{"formula": "NbTiN2", "sg": "R3m", "xc": "PBEsol", "elastic stiffness constant C13 [GPa]": 192.1, "elastic stiffness constant C33 [GPa]": 335.9, "elastic stiffness constant C44 [GPa]": 68.51, "direction-averaged ω_p [eV]": 4.863, "Drude ħω_p (ab-plane component) [eV]": 4.927, "Drude plasma frequency for light polarized along c [eV]": 4.732, "experiment": "Ti0.5Nb0.5N (alloy, Fm-3m): plasma energy 8.67 eV (film, ellipsometry)"}
{"formula": "cadmium germanium diphosphide chalcopyrite", "xc": "PBEsol", "elastic stiffness constant C13 [GPa]": 58.06, "elastic stiffness constant C33 [GPa]": 98.88, "elastic stiffness constant C44 [GPa]": 49.48, "VRH Poisson's ratio": 0.284, "longitudinal wave velocity of the polycrystalline aggregate [km s⁻¹]": 5.150, "polycrystalline transverse sound velocity [km s⁻¹]": 2.826}
{"formula": "w-BN", "sg": "P63mc", "case": "at 2.5 GPa", "xc": "PBEsol", "elastic stiffness constant C13 [GPa]": 65.60, "elastic stiffness constant C33 [GPa]": 1068, "elastic stiffness constant C44 [GPa]": 335.8, "VRH Poisson's ratio": 0.126, "longitudinal wave velocity of the polycrystalline aggregate [km s⁻¹]": 16.15, "polycrystalline transverse sound velocity [km s⁻¹]": 10.56, "experiment": "BN (F-43m): Poisson's ratio 0.12 (single crystal, dense-aggregate value from single-crystal elastic constants); BN (wurtzite, P63mc) at ambient pressure: longitudinal speed of sound 16 km/s (orientational average, inelastic X-ray scattering), transverse speed of sound 11450 m/s (orientational average, inelastic X-ray scattering)"}
{"formula": "tetragonal TaRuRhAl", "sg": "P4mm", "xc": "PBEsol", "elastic stiffness constant C13 [GPa]": 198.4, "elastic stiffness constant C33 [GPa]": 309.3, "elastic stiffness constant C44 [GPa]": 112.4, "direction-averaged ω_p [eV]": 5.018, "Drude ħω_p (ab-plane component) [eV]": 4.898, "Drude plasma frequency for light polarized along c [eV]": 5.250}
{"formula": "sudburyite (palladium monoantimonide)", "xc": "r2SCAN", "elastic stiffness constant C13 [GPa]": 82.79, "elastic stiffness constant C33 [GPa]": 177.4, "elastic stiffness constant C44 [GPa]": 44.62, "direction-averaged ω_p [eV]": 6.845, "Drude ħω_p (ab-plane component) [eV]": 6.866, "Drude plasma frequency for light polarized along c [eV]": 6.804}
{"formula": "rutile germanium(IV) oxide", "sg": "P4_2/mnm", "xc": "PBEsol", "elastic stiffness constant C13 [GPa]": 167.5, "elastic stiffness constant C33 [GPa]": 534.3, "elastic stiffness constant C44 [GPa]": 140.9, "VRH Poisson's ratio": 0.260, "longitudinal wave velocity of the polycrystalline aggregate [km s⁻¹]": 8.112, "polycrystalline transverse sound velocity [km s⁻¹]": 4.622, "experiment": "C13 187.4 GPa (rutile structure, 298 K), C33 599.4 GPa (single crystal, ultrasonics), C44 161.5 GPa (single crystal, ultrasonics), Poisson's ratio 0.256 (rutile, 293 K, Hill average of single-crystal elastic constants, ultrasonic pulse), longitudinal speed of sound 8.56 km/s (rutile, 293 K, Hill average of single-crystal elastic constants, ultrasonic pulse), transverse speed of sound 4.9 km/s (rutile, 298 K)"}
{"formula": "stumpflite (PtSb)", "xc": "PBEsol", "elastic stiffness constant C13 [GPa]": 100.5, "elastic stiffness constant C33 [GPa]": 269.8, "elastic stiffness constant C44 [GPa]": 28.42, "VRH Poisson's ratio": 0.386, "longitudinal wave velocity of the polycrystalline aggregate [km s⁻¹]": 3.852, "polycrystalline transverse sound velocity [km s⁻¹]": 1.660}
{"formula": "trigonal Ru2Pt", "sg": "P-3m1", "xc": "PBEsol", "elastic stiffness constant C13 [GPa]": 159.5, "elastic stiffness constant C33 [GPa]": 586.6, "elastic stiffness constant C44 [GPa]": 141.8, "VRH Poisson's ratio": 0.269, "longitudinal wave velocity of the polycrystalline aggregate [km s⁻¹]": 5.880, "polycrystalline transverse sound velocity [km s⁻¹]": 3.305}
{"formula": "hexagonal titanium", "sg": "P6/mmm", "xc": "r2SCAN", "elastic stiffness constant C13 [GPa]": 52.48, "elastic stiffness constant C33 [GPa]": 269.6, "elastic stiffness constant C44 [GPa]": 64.84, "direction-averaged ω_p [eV]": 2.704, "Drude ħω_p (ab-plane component) [eV]": 2.665, "Drude plasma frequency for light polarized along c [eV]": 2.780, "experiment": "C13 60.8 GPa (300 K, measured polycrystal stiffness), C33 228.4 GPa (300 K, measured polycrystal stiffness), C44 70.5 GPa (300 K, measured polycrystal stiffness); Ti (P63/mmc): plasma energy 2.52 eV (Drude fit by eye to infrared optical constants)"}
{"formula": "rutile SnO2", "sg": "P42/mnm", "case": "-0.5% biaxial strain in the (001) plane", "xc": "PBEsol", "elastic stiffness constant C13 [GPa]": 149.8, "elastic stiffness constant C33 [GPa]": 407.0, "elastic stiffness constant C44 [GPa]": 91.68, "strain-induced change in total energy [meV atom⁻¹]": 0.651, "average of the two in-plane principal stresses (tension taken as positive) [GPa]": -1.498, "VRH Poisson's ratio": 0.306, "experiment": "unstrained SnO2 (P42/mnm): C33 449.6 GPa (single crystal), C44 103.7 GPa (single crystal), Poisson's ratio 0.29 (298 K); unstrained SnO2 (cassiterite (rutile structure), P42/mnm): C13 155.5 GPa (298 K)"}
{"formula": "tetragonal TiAgAl2", "sg": "P4/mmm", "xc": "PBEsol", "elastic stiffness constant C13 [GPa]": 92.64, "elastic stiffness constant C33 [GPa]": 164.4, "elastic stiffness constant C44 [GPa]": 82.19, "direction-averaged ω_p [eV]": 4.396, "Drude ħω_p (ab-plane component) [eV]": 4.005, "Drude plasma frequency for light polarized along c [eV]": 5.089}
{"formula": "tetragonal Ta2WCu", "sg": "P4/mmm", "xc": "r2SCAN", "elastic stiffness constant C13 [GPa]": 156.6, "elastic stiffness constant C33 [GPa]": 308.7, "elastic stiffness constant C44 [GPa]": 55.95, "direction-averaged ω_p [eV]": 4.779, "Drude ħω_p (ab-plane component) [eV]": 4.505, "Drude plasma frequency for light polarized along c [eV]": 5.286}
{"formula": "tetragonal Pt2CuIn", "sg": "P4/mmm", "xc": "PBEsol", "elastic stiffness constant C13 [GPa]": 165.8, "elastic stiffness constant C33 [GPa]": 262.6, "elastic stiffness constant C44 [GPa]": 83.92, "VRH Poisson's ratio": 0.339, "longitudinal wave velocity of the polycrystalline aggregate [km s⁻¹]": 4.346, "polycrystalline transverse sound velocity [km s⁻¹]": 2.145}
{"formula": "trigonal Al3PAs2", "sg": "P3m1", "xc": "PBEsol", "elastic stiffness constant C13 [GPa]": 41.03, "elastic stiffness constant C33 [GPa]": 148.6, "elastic stiffness constant C44 [GPa]": 36.34, "VRH Poisson's ratio": 0.272, "hardness (Vickers, empirical estimate) [GPa]": 6.231, "longitudinal wave velocity of the polycrystalline aggregate [km s⁻¹]": 6.346}
{"formula": "rhombohedral ordered Ga0.5Al0.5N", "sg": "R3m", "xc": "PBEsol", "elastic stiffness constant C13 [GPa]": 84.72, "elastic stiffness constant C33 [GPa]": 412.9, "elastic stiffness constant C44 [GPa]": 95.17, "VRH Poisson's ratio": 0.260, "hardness (Vickers, empirical estimate) [GPa]": 16.84, "longitudinal wave velocity of the polycrystalline aggregate [km s⁻¹]": 8.516}
{"formula": "cadmium thiogallate (CdGa2S4)", "xc": "PBEsol", "elastic stiffness constant C13 [GPa]": 34.65, "elastic stiffness constant C33 [GPa]": 58.54, "elastic stiffness constant C44 [GPa]": 34.14, "VRH Poisson's ratio": 0.267, "longitudinal wave velocity of the polycrystalline aggregate [km s⁻¹]": 4.194, "polycrystalline transverse sound velocity [km s⁻¹]": 2.366}
{"formula": "rhombohedral digallium trisulfide", "sg": "R-3c", "xc": "PBEsol", "elastic stiffness constant C13 [GPa]": 54.41, "elastic stiffness constant C33 [GPa]": 157.4, "elastic stiffness constant C44 [GPa]": 21.26, "VRH Poisson's ratio": 0.350, "longitudinal wave velocity of the polycrystalline aggregate [km s⁻¹]": 5.595, "polycrystalline transverse sound velocity [km s⁻¹]": 2.687}
{"formula": "tetragonal TaRuCo2", "sg": "P4/mmm", "xc": "PBEsol", "elastic stiffness constant C13 [GPa]": 204.5, "elastic stiffness constant C33 [GPa]": 412.1, "elastic stiffness constant C44 [GPa]": 190.5, "direction-averaged ω_p [eV]": 5.270, "Drude ħω_p (ab-plane component) [eV]": 5.038, "Drude plasma frequency for light polarized along c [eV]": 5.705}
{"formula": "trigonal HfTiCN", "sg": "P3m1", "xc": "r2SCAN", "elastic stiffness constant C13 [GPa]": 94.83, "elastic stiffness constant C33 [GPa]": 588.2, "elastic stiffness constant C44 [GPa]": 100.6, "direction-averaged ω_p [eV]": 4.314, "Drude ħω_p (ab-plane component) [eV]": 3.629, "Drude plasma frequency for light polarized along c [eV]": 5.432}
{"formula": "hexagonal LiBaAs", "sg": "P6_3/mmc", "xc": "PBEsol", "elastic stiffness constant C13 [GPa]": 24.20, "elastic stiffness constant C33 [GPa]": 58.85, "elastic stiffness constant C44 [GPa]": 31.25, "VRH Poisson's ratio": 0.202, "longitudinal wave velocity of the polycrystalline aggregate [km s⁻¹]": 4.112, "polycrystalline transverse sound velocity [km s⁻¹]": 2.512}
{"formula": "HfZrN2", "sg": "P4/mmm", "xc": "r2SCAN", "elastic stiffness constant C13 [GPa]": 119.9, "elastic stiffness constant C33 [GPa]": 585.8, "elastic stiffness constant C44 [GPa]": 126.0, "direction-averaged ω_p [eV]": 9.096, "Drude ħω_p (ab-plane component) [eV]": 9.095, "Drude plasma frequency for light polarized along c [eV]": 9.100}
{"formula": "B11 TiAu", "sg": "P4/nmm", "xc": "PBEsol", "elastic stiffness constant C13 [GPa]": 133.3, "elastic stiffness constant C33 [GPa]": 229.5, "elastic stiffness constant C44 [GPa]": 100.8, "VRH Poisson's ratio": 0.308, "longitudinal wave velocity of the polycrystalline aggregate [km s⁻¹]": 4.561, "polycrystalline transverse sound velocity [km s⁻¹]": 2.404}
{"formula": "trigonal TiW2", "sg": "P-3m1", "xc": "PBEsol", "elastic stiffness constant C13 [GPa]": 184.8, "elastic stiffness constant C33 [GPa]": 356.4, "elastic stiffness constant C44 [GPa]": 94.72, "direction-averaged ω_p [eV]": 6.081, "Drude ħω_p (ab-plane component) [eV]": 6.186, "Drude plasma frequency for light polarized along c [eV]": 5.866}
{"formula": "NiAs-type PtSn", "sg": "P63/mmc", "xc": "PBEsol", "elastic stiffness constant C13 [GPa]": 95.97, "elastic stiffness constant C33 [GPa]": 306.6, "elastic stiffness constant C44 [GPa]": 64.51, "VRH Poisson's ratio": 0.354, "longitudinal wave velocity of the polycrystalline aggregate [km s⁻¹]": 4.027, "polycrystalline transverse sound velocity [km s⁻¹]": 1.915}
{"formula": "trigonal PtCuAl", "sg": "P3m1", "xc": "r2SCAN", "elastic stiffness constant C13 [GPa]": 121.9, "elastic stiffness constant C33 [GPa]": 305.5, "elastic stiffness constant C44 [GPa]": 59.02, "direction-averaged ω_p [eV]": 7.155, "Drude ħω_p (ab-plane component) [eV]": 6.798, "Drude plasma frequency for light polarized along c [eV]": 7.819}
{"formula": "trigonal YAlN2", "sg": "P3m1", "case": "(0001) in-plane biaxial strain of -2%", "xc": "PBEsol", "elastic stiffness constant C13 [GPa]": 115.6, "elastic stiffness constant C33 [GPa]": 246.6, "elastic stiffness constant C44 [GPa]": 19.25, "strain-induced change in total energy [meV atom⁻¹]": 6.426, "average of the two in-plane principal stresses (tension taken as positive) [GPa]": -3.745, "VRH Poisson's ratio": 0.384}
{"formula": "TiRuAgGa", "sg": "I-4m2", "xc": "PBEsol", "elastic stiffness constant C13 [GPa]": 137.6, "elastic stiffness constant C33 [GPa]": 235.9, "elastic stiffness constant C44 [GPa]": 63.66, "direction-averaged ω_p [eV]": 4.486, "Drude ħω_p (ab-plane component) [eV]": 4.652, "Drude plasma frequency for light polarized along c [eV]": 4.134}
{"formula": "rhombohedral AlCu", "sg": "R-3m", "xc": "PBEsol", "elastic stiffness constant C13 [GPa]": 70.31, "elastic stiffness constant C33 [GPa]": 271.6, "elastic stiffness constant C44 [GPa]": 51.78, "VRH Poisson's ratio": 0.331, "longitudinal wave velocity of the polycrystalline aggregate [km s⁻¹]": 5.656, "polycrystalline transverse sound velocity [km s⁻¹]": 2.843}
{"formula": "TiCuAl", "sg": "I4mm", "xc": "PBEsol", "elastic stiffness constant C13 [GPa]": 110.9, "elastic stiffness constant C33 [GPa]": 183.7, "elastic stiffness constant C44 [GPa]": 111.8, "direction-averaged ω_p [eV]": 3.784, "Drude ħω_p (ab-plane component) [eV]": 3.568, "Drude plasma frequency for light polarized along c [eV]": 4.182}
{"formula": "tetragonal TiTaW2", "sg": "P4/mmm", "xc": "r2SCAN", "elastic stiffness constant C13 [GPa]": 189.9, "elastic stiffness constant C33 [GPa]": 312.0, "elastic stiffness constant C44 [GPa]": 66.80, "direction-averaged ω_p [eV]": 7.944, "Drude ħω_p (ab-plane component) [eV]": 7.868, "Drude plasma frequency for light polarized along c [eV]": 8.095}
{"formula": "tetragonal YGaN2", "sg": "P-4m2", "xc": "optB88-vdW", "elastic stiffness constant C13 [GPa]": 110.1, "elastic stiffness constant C33 [GPa]": 158.8, "elastic stiffness constant C44 [GPa]": 29.48, "VRH Poisson's ratio": 0.381, "longitudinal wave velocity of the polycrystalline aggregate [km s⁻¹]": 5.763, "polycrystalline transverse sound velocity [km s⁻¹]": 2.530}
{"formula": "hexagonal Mo2AsB", "sg": "P-6m2", "xc": "PBEsol", "elastic stiffness constant C13 [GPa]": 179.1, "elastic stiffness constant C33 [GPa]": 505.5, "elastic stiffness constant C44 [GPa]": 192.2, "direction-averaged ω_p [eV]": 4.151, "Drude ħω_p (ab-plane component) [eV]": 3.820, "Drude plasma frequency for light polarized along c [eV]": 4.744}